DFT results

1. chalcopyrite AIS (space group I-42d), Ag-site Al (Al_Ag), 1 in 8: DFT-r2SCAN computed widest gap near the Fermi level 0.624 eV, computed gap between filled and empty levels 0.000 eV [measured: undoped AgInS2 (chalcopyrite, I-42d): band gap = 1.9 eV (direct, at unspecified low temperature, electroreflectance)]
2. ordered GaP0.25As0.25Sb0.5 (space group Cm): DFT-r2SCAN computed widest gap near the Fermi level 0.592 eV, computed gap between filled and empty levels 0.592 eV
3. Cs2SnHgBr6 (space group R-3): DFT-HSE06 computed widest gap near the Fermi level 0.647 eV, computed gap between filled and empty levels 0.647 eV
4. kesterite-type copper zinc tin sulfide: DFT-HSE06 computed widest gap near the Fermi level 1.313 eV, computed gap between filled and empty levels 1.313 eV
5. layered lithium niobite, Nb-site Pd (Pd_Nb), 1 in 8: r2SCAN+rVV10 computed widest gap near the Fermi level 0.376 eV, computed gap between filled and empty levels 0.000 eV
6. Cs3FeBr5 (space group I4/mcm), Bi substituting for Fe, 1 in 4: DFT-HSE06 (remark: doubtful) computed widest gap near the Fermi level 1.730 eV
7. Sr2HgPBi (space group P-1), Bi-site As (As_Bi), 1 in 6: HSEsol computed widest gap near the Fermi level 0.260 eV, computed gap between filled and empty levels 0.260 eV
8. Cu2SiTe3 (space group Fdd2): DFT-HSE06 computed widest gap near the Fermi level 0.803 eV, computed gap between filled and empty levels 0.803 eV
9. ordered Mg0.4Cd0.6Se0.4Te0.6 (space group I-4m2), Mg-site Be (Be_Mg), 1 in 6: PBEsol+D3(BJ) computed widest gap near the Fermi level 1.004 eV, computed gap between filled and empty levels 1.004 eV
10. ordered Mg0.125Zn0.875O (space group C2), neutral O vacancy (V_O) (site 3 of 4), 32-atom cell: DD-PBE0 computed widest gap near the Fermi level 3.358 eV, computed gap between filled and empty levels 3.358 eV
11. TaNbO5 (space group C2): optB88-vdW computed widest gap near the Fermi level 2.821 eV, computed gap between filled and empty levels 2.821 eV
12. 2H-copper(I) aluminate, Cu-site P (P_Cu), 1 in 8: DFT-HSE06 (remark: doubtful) computed widest gap near the Fermi level 1.341 eV, net spin moment of the cell 0.500 μB, largest spin moment on one atom 0.109 μB
13. CsFeMo2O8 (space group P-3m1): SOGGA (remark: not the ground state) computed widest gap near the Fermi level 0.832 eV, computed gap between filled and empty levels 0.832 eV
14. Ba2F2BrI (space group P4mm), Br-site Te (Te_Br), 1 in 4: HISS computed widest gap near the Fermi level 2.973 eV, computed gap between filled and empty levels 1.681 eV, net spin moment of the cell 1 μB, largest spin moment on one atom 0.736 μB
15. beta′-lithium nickel phosphate: mBEEF computed widest gap near the Fermi level 2.303 eV, computed gap between filled and empty levels 2.303 eV [measured: LiNiPO4 (Pnma): optical gap = 5.1 eV (powder, main absorption edge in diffuse reflectance)]
16. epsilon-FeSi (space group P213): DFT-HSE06 computed widest gap near the Fermi level 1.460 eV, computed gap between filled and empty levels 1.460 eV [measured: band gap = 0.06 eV (electrical transport)]
17. Bi3InSe6 (space group P21/m), Br substituting for Se (site 2 of 6), 1 in 24: DFT-HSE06 computed widest gap near the Fermi level 0.813 eV, computed gap between filled and empty levels 0.000 eV [measured: Bi1.5In0.5Se3 (alloy, R-3m): band gap = 0.6 eV (film, optical)]
18. ordered PbSe0.375Te0.625 (space group P2/m): DFT-HSE06 computed widest gap near the Fermi level 0.845 eV, computed gap between filled and empty levels 0.845 eV
19. tristrontium dibismuthide (space group P-3m1), Bi-site Ge (Ge_Bi), 1 in 12: r2SCAN0 (remark: doubtful) computed widest gap near the Fermi level 1.114 eV
20. Zn3SSe2 (space group P3m1): DFT-r2SCAN computed widest gap near the Fermi level 1.972 eV, computed gap between filled and empty levels 1.972 eV
21. ordered MgS0.25Se0.75 (space group Pmn2_1), S-site Te (Te_S), 1 in 8: HISS computed widest gap near the Fermi level 4.048 eV, computed gap between filled and empty levels 4.048 eV
22. BaTeI (space group C2/m): optB88-vdW computed widest gap near the Fermi level 1.107 eV, computed gap between filled and empty levels 1.107 eV
23. Rb3OI (space group P63/mmc), neutral I vacancy, 30-atom cell: DFT-r2SCAN computed widest gap near the Fermi level 0.477 eV, computed gap between filled and empty levels 0.131 eV
24. copper zinc silicon selenide (space group Pmn2_1), Cu-site Au (Au_Cu), 1 in 8: DD-PBE0 computed widest gap near the Fermi level 1.303 eV, computed gap between filled and empty levels 1.303 eV [measured: undoped Cu2ZnSiSe4 (wurtz-stannite, Pmn21): band gap = 2.2 eV (indirect, E parallel to c, extrapolated to 0 K)]